Formula & Space group & System & Theory & Remark & Result & observed \\
\hline
Sc$_{6}$ZnAl$_{5}$ & Cmmm, no. 65 & - & r²SCAN+D3(BJ) & - & formation energy -0.50 eV per atom & - \\
LaYS$_{2}$ & R$\bar{3}$m, no. 166 & (11$\bar{2}$0) slab, 7.9-Å-thick slab & HSE & - & density of states within about 0.2 eV of the Fermi level 0.442 states/eV per atom & - \\
InAuAs$_{2}$ & C2/m, no. 12 & (010) slab, 3.7-Å-thick slab & r²SCAN+SOC & - & electron affinity 4.41 eV & - \\
USeO$_{5}$ & P2$_{1}$/m, no. 11 & atomically thin sheet, layer number N = 1 & HISS & - & mean electron effective mass 4.35 electron masses & - \\
Li$_{2}$SrSnSe$_{4}$ & I$\bar{4}$2m, no. 121 & (100) slab, 10.5-Å-thick slab & r²SCAN & - & ionization potential 6.48 eV & - \\
ScSbS3 & P21/m & sheet, 1 layer & EV93 & - & hole mass (harmonic mean over directions) 0.806 m_e & - \\
LiBaAlF6 & P312 & neutral F vacancy, 27-atom cell & BLYP+D3 & - & net spin moment of the cell 1 μB; largest spin moment on one atom 0.439 μB & - \\
Pd7In3 & C2/m & (010) surface, 8.2 Å film & r²SCAN & - & density of states within about 0.2 eV of the Fermi level 0.391 states/eV per atom & - \\
BaCa2Mg2In2 & R-3m & (11-20) surface, 5.1 Å film & AM05 & - & work function 2.19 eV & - \\
TiPtPdAu & I$\bar{4}$m2, no. 119 & (100) slab, 3.9-Å-thick slab & HSE & doubtful: it includes the strain energy of another functional's geometry & surface energy 1.72 J/m² & - \\
Sr$_{2}$ZnIn$_{2}$ & C2/m, no. 12 & gallium atom occupying a zinc lattice site (Ga$_{Zn}$), site fraction 1/6 & HSE & - & density of states within about 0.4 eV of the Fermi level 0.525 states/eV per atom & - \\
Ru$_{3}$Ge & P6$_{3}$/mmc, no. 194 & - & HISS & - & volume 13.3 Å³ per atom & - \\
CrVO4-type PVO$_{4}$ & Cmcm, no. 63 & - & AM05 & not the ground state & largest spin moment on one atom 1.886 μB & ordered moment = 0.8 μB (for V, 2 K, neutron powder diffraction) \\
TlNi$_{3}$O$_{6}$ & C2/m, no. 12 & (010) slab, 16.9-Å-thick slab & r²SCAN & - & electron affinity 5.55 eV & - \\
Ga$_{5}$Al$_{7}$ & C2/m, no. 12 & (100) slab, 6.6-Å-thick slab & r²SCAN & - & mean distance to the nearest neighbour 2.823 Å; distance between the film's outermost nuclei 5.075 Å; shortest distance between two atoms 2.812 Å & - \\
PdCuZnAl & F$\bar{4}$3m, no. 216 & (110) slab, 4.2-Å-thick slab & GGA-PBEsol & - & surface energy 1.41 J/m² & - \\
ordered Ta$_{0.8}$Nb$_{0.2}$ & I4/m, no. 87 & (001) slab, 6.6-Å-thick slab & r²SCAN & - & surface energy 2.89 J/m² & - \\
Y2PdGa & P21/m & Au substituting for Pd, 1 in 8 & r²SCAN+SOC & - & density of states within about 0.4 eV of the Fermi level 0.620 states/eV per atom & - \\
Ca$_{3}$SeC$_{3}$ & P$\bar{6}$m2, no. 187 & (11$\bar{2}$0) slab, 6.1-Å-thick slab & r²SCAN & - & ionization potential 3.20 eV & - \\
Fe$_{3}$PtPdNi$_{3}$ & P4mm, no. 99 & cobalt atom occupying a palladium lattice site (Co$_{Pd}$), site fraction 1/4 & r²SCAN & - & density of states within about 0.4 eV of the Fermi level 0.726 states/eV per atom; spin polarisation near the Fermi level -60.41 %; net spin moment of the cell 48.77 μB; largest spin moment on one atom 3.208 μB & - \\
HfSnO$_{4}$ & Pnc2, no. 30 & - & OFR2 & - & mean electron effective mass 0.42 electron masses & - \\
Ti$_{2}$CoNi$_{2}$Si$_{4}$ & P3m1, no. 156 & (11$\bar{2}$0) slab, 7.7-Å-thick slab & GGA-PBEsol & - & work function 4.43 eV & - \\
Pt2Ga2Al & P-3m1 & (11-20) surface, 12.7 Å film & r²SCAN+SOC & - & work function 4.86 eV & - \\
TiNb7 & I4/mmm & (100) surface, 9.2 Å film & HSEsol & - & density of states within about 0.2 eV of the Fermi level 1.102 states/eV per atom & - \\
CaInB$_{2}$O$_{6}$ & R$\bar{3}$, no. 148 & silicon atom occupying a boron lattice site (Si$_{B}$), site fraction 1/8 & r²SCAN-L & - & density of states within about 0.4 eV of the Fermi level 0.467 states/eV per atom & - \\
Y$_{4}$AuAsSe$_{2}$ & P2/m, no. 10 & neutral arsenic-on-selenium antisite defect (As$_{Se}$) (site 1 of 2), supercell of 32 atoms & HSE & - & density of states within about 0.4 eV of the Fermi level 0.456 states/eV per atom & - \\
WNb₅CN₅ & Cm & V_N× (site 4 of 5), 36-atom supercell & r²SCAN+D3(BJ) & - & density of states within about 0.4 eV of the Fermi level 0.259 states/eV per atom & - \\
Hf$_{2}$NiSi$_{2}$ & C2/m, no. 12 & - & r²SCAN+rVV10 & - & volume 15.3 Å³ per atom & - \\
Hf3Zr2CN4 & C2/m & neutral N interstitial, 30-atom cell & HSE12s & - & density of states within about 0.4 eV of the Fermi level 0.250 states/eV per atom & - \\
CuNiP & F$\bar{4}$3m, no. 216 & gold atom occupying a nickel lattice site (Au$_{Ni}$), site fraction 1/8 & r²SCAN & - & substitution energy 1.53 eV & - \\
Au$_{8}$Ag$_{3}$In$_{2}$ & Cmmm, no. 65 & - & GGA-PBEsol & - & bulk modulus 116 GPa & - \\
Hf$_{4}$C$_{2}$SbAs & P$\bar{6}$m2, no. 187 & - & r²SCAN+D3(BJ)-ATM & - & density of states within about 0.2 eV of the Fermi level 0.481 states/eV per atom & - \\